First-principles data

Calculations on tetragonal Al2RhRu (No. 123) with r²SCAN yield a mean atomic volume of 13.2 Å³/atom.
Calculations on monoclinic MnSe4Sn (No. 12) with rVV10 yield a mean atomic volume of 24.0 Å³/atom.
With r²SCAN+D3(BJ), we obtain for InSb2S4F (C2/m) a mean atomic volume of 22.7 Å³/atom.
With PET-OMat-S (machine-learned potential), we obtain for cubic GaHf6InN (No. 216) a mean atomic volume of 19.1 Å³/atom.
In the lab, SrTl (Pm-3m) shows a volume of 32.58 Å³/atom (diffraction). Calculations on cubic SrTl (No. 221) with PBEsol yield a mean atomic volume of 32.5 Å³/atom.
With PET-MAD-S 1.6 (machine-learned potential), we obtain for hexagonal tungsten trisulphide (WS3) (No. 191) a mean atomic volume of 27.1 Å³/atom.
With PET-OMAD-S (machine-learned potential), we obtain for orthorhombic Al3GaPt10Y2 (No. 38) a mean atomic volume of 15.5 Å³/atom.
Calculations on cubic AuFe3N (No. 221) with OFR2 yield a mean atomic volume of 11.4 Å³/atom.
Calculations on monoclinic Au3Si2Sr (No. 12) with PBEsol yield a mean atomic volume of 19.6 Å³/atom.
Measurements on Ag3Mg (Pm-3m) find a volume of 17.34 Å³/atom (diffraction). Calculations on hexagonal Ag3Mg (No. 194) with r²SCAN yield a mean atomic volume of 17.5 Å³/atom.
With PBEsol, we obtain for RuFeIrSi (F-43m) a mean atomic volume of 12.7 Å³/atom.
With r²SCAN, we obtain for orthorhombic Cu3S2Se2V (No. 35) a mean atomic volume of 20.6 Å³/atom.
Calculations on Cs3KV4N8 (P-4m2) with WC yield a mean atomic volume of 17.7 Å³/atom.
With r²SCAN, we obtain for orthorhombic FrI3Zn (No. 36) a mean atomic volume of 45.4 Å³/atom.
With r²SCAN, we obtain for orthorhombic Al6CaPt2Sr (No. 38) a mean atomic volume of 20.2 Å³/atom.
With r²SCAN, we obtain for tetragonal ScSnY (No. 129) a mean atomic volume of 26.5 Å³/atom.
Experiment gives In3S4 (Fd-3m) a volume of 22.02 Å³/atom (diffraction). Calculations on In3S4 (Fd-3m) with LDA yield a mean atomic volume of 23.2 Å³/atom.
Experimentally, BP (F-43m) has a volume of 11.77 Å³/atom (diffraction). With GFN1-xTB (tight binding), we obtain for hexagonal boron phosphide (BP) (No. 194) a mean atomic volume of 17.0 Å³/atom.
With LDA, we obtain for Hg2GePbP4 (I-4) a mean atomic volume of 24.0 Å³/atom.
With MEAM (force field), we obtain for Mn2FeCo5Ni12 (Pm) a mean atomic volume of 11.2 Å³/atom.
With r²SCAN+rVV10, we obtain for hexagonal Al3Ca3NiSi2 (No. 189) a mean atomic volume of 19.4 Å³/atom.
Calculations on monoclinic Al5As4Ga3P4 (No. 8) with PET-OMAD-S (machine-learned potential) yield a mean atomic volume of 22.0 Å³/atom.
Calculations on trigonal Cd5Se6Zn (No. 157) with PBEsol yield a mean atomic volume of 27.2 Å³/atom.
With vdW-DF, we obtain for rhombohedral Bi2O6PbSn (No. 146) a mean atomic volume of 17.4 Å³/atom.
Calculations on rhombohedral HfO6SiZn2 (No. 146) with PBEsol yield a mean atomic volume of 9.9 Å³/atom.
Calculations on orthorhombic InNi3Sn2 (No. 63) with SevenNet-l3i5 (machine-learned potential) yield a mean atomic volume of 17.5 Å³/atom.
Calculations on orthorhombic Ga2PdPtZr2 (No. 38) with r²SCAN yield a mean atomic volume of 17.1 Å³/atom.
Calculations on Pd5Au2Te (I4/mmm) with PBEsol yield a mean atomic volume of 15.9 Å³/atom.
Calculations on tetragonal CaGa5Sc4 (No. 123) with PBEsol yield a mean atomic volume of 19.1 Å³/atom.
With PET-OMAD-S (machine-learned potential), we obtain for tetragonal Be2CuGaSe4 (No. 121) a mean atomic volume of 19.1 Å³/atom.
As measured, Ta3Au (Pm-3n) has a volume of 17.78 Å³/atom (diffraction). Calculations on A15 Ta3Au (Pm-3n) with HSEsol yield a mean atomic volume of 17.3 Å³/atom.
With PBEsol, we obtain for Pt6SnPb (P4/mmm) a mean atomic volume of 16.5 Å³/atom.